{"formula": "LaPd2As2", "sg": "I4/mmm", "xc": "rev-vdW-DF2", "volume [Å³ per atom]": 19.5}
{"formula": "Ag7AsS6", "sg": "P213", "xc": "MS2", "calculated band gap [eV]": 0.90}
{"formula": "Eu2Ge2OS6Zn", "sg": "P-42_1m", "xc": "r²SCAN0", "lattice constant a [Å]": 9.394, "lattice constant c [Å]": 6.173, "experiment": "a = 9.397, c = 6.159 Å (powder XRD)"}
{"formula": "KNO3 phase II", "xc": "HSE06 hybrid DFT", "remark": "of the electrons alone, at long wavelengths", "refractive index": 1.41, "birefringence": 0.149, "experiment": "refractive index = 1.335 (at 589 nm, lower of two listed indices), size of the birefringence = 0.172 (niter, single crystal, at 589 nm)"}
{"formula": "claudetite (As2O3)", "sg": "P21/c", "case": "on the r2SCAN+rVV10 structure", "xc": "HISS", "calculated band gap [eV]": 5.60, "experiment": "band gap = 4.0 eV (monoclinic)"}
{"formula": "monoclinic Cu2GeS3", "xc": "rVV10", "bulk modulus [GPa]": 71}
{"formula": "cubic O3Y2", "sg": "Ia-3", "xc": "PBE+D3", "isotropic shear modulus [GPa]": 62.8, "isotropic Young's modulus [GPa]": 164, "isotropic Poisson's ratio": 0.309, "elastic constant C11 [GPa]": 213, "elastic constant C12 [GPa]": 108, "elastic constant C13 [GPa]": 108, "experiment": "shear modulus = 66.3 GPa (single crystal, 295 K, Brillouin spectroscopy), Young's modulus = 173 GPa (polycrystal, 293 K), Poisson's ratio = 0.3 (cubic, 293 to 1273 K), C11 = 223.6 GPa (single crystal, 295 K, Brillouin spectroscopy), C12 = 112.4 GPa (single crystal, 295 K, Brillouin spectroscopy)"}
{"formula": "AlNTi2 MAX phase", "xc": "revPBE+D3", "longitudinal speed of sound [km/s]": 8.87, "transverse speed of sound [km/s]": 5.49, "Debye temperature [K]": 775, "experiment": "longitudinal speed of sound = 8.553 km/s (polycrystal, resonant ultrasound spectroscopy), transverse speed of sound = 5100 m/s (211 MAX phase), Debye temperature = 730 K (polycrystal, from elastic constants, ultrasonic pulse echo)"}
{"formula": "hexagonal GaN", "xc": "B3LYP", "volume [Å³ per atom]": 11.7, "experiment": "volume = 11.52 Å³/atom (diffraction)"}
{"formula": "Co3Lu", "sg": "R-3m", "xc": "HSE06+D3", "energy of formation [eV per atom]": -0.13}
{"formula": "witherite (BaCO3)", "sg": "Pnma", "xc": "vdW-DF3-opt2", "energy of formation [eV per atom]": -2.43, "experiment": "formation enthalpy = -1216.3 kJ/mol (witherite, 298 K)"}
{"formula": "L21 HfInPd2", "xc": "BEEF-vdW", "lattice constant a [Å]": 6.629, "experiment": "a = 6.53 Å (L2_1 Heusler, polycrystal, powder XRD)"}